Computed values

When ordered Hf₀.₅Zr₀.₅O₂ (#119) is calculated with GGA-PBEsol, the bulk modulus B_0 is 187 GPa.
When MnPS3 (C2/m) is measured, a = 6.077, b = 10.524, c = 6.796 Å (on the paper's own axes). We ran rev-vdW-DF2 on MnPS₃ (#12) (-0.5% biaxial strain in the (001) plane) and found that its lattice parameter a is 5.963 Å, its lattice parameter b is 10.34 Å, its lattice parameter c is 6.705 Å, its crystal density is 3.059 g/cm³, its mean NN distance is 2.146 Å and its shortest S–neighbor distance in the first coordination shell is 2.042 Å.
When scheelite SrWO4 (I41/a) is calculated with HSE06@PBE, the calculated E_gap is 6.21 eV.
When TiSiC₂ (#8) (at 6 GPa) is calculated with GGA-PBE (remark: doubtful), the CBM effective mass is 1.62 mₑ.
When the magnesium cadmium zinc selenide MgCd₃Zn₃Se₇ (#160) (+1.5% biaxial strain in the (0001) plane) is calculated with GGA-PBEsol, the directional harmonic mean hole mass ⟨1/m_h*⟩⁻¹ is 0.241 mₑ, the strain energy per atom is 3.010 meV/atom and the mean in-plane stress σ_∥ (positive = tensile) is 1.377 GPa.
We ran GGA-PBE on the ruthenium vanadium nickel silicide RuVNi₂Si₈ (#123) and found that its calculated E_gap is 0.00 eV.
When the nickel zinc gallium antimonide Ni₃Zn₃GaSb (#38) is calculated with SevenNet-l3i5 (machine-learned potential), the bulk modulus B_0 is 123 GPa.
When Tl3AsSe3 (R3m) at ambient pressure is measured, the volume is 28.50 Å³/atom (diffraction). When Tl₃AsSe₃ (#160) (at 3 GPa) is calculated with r²SCAN, the average volume per atom is 27.1 A^3/atom.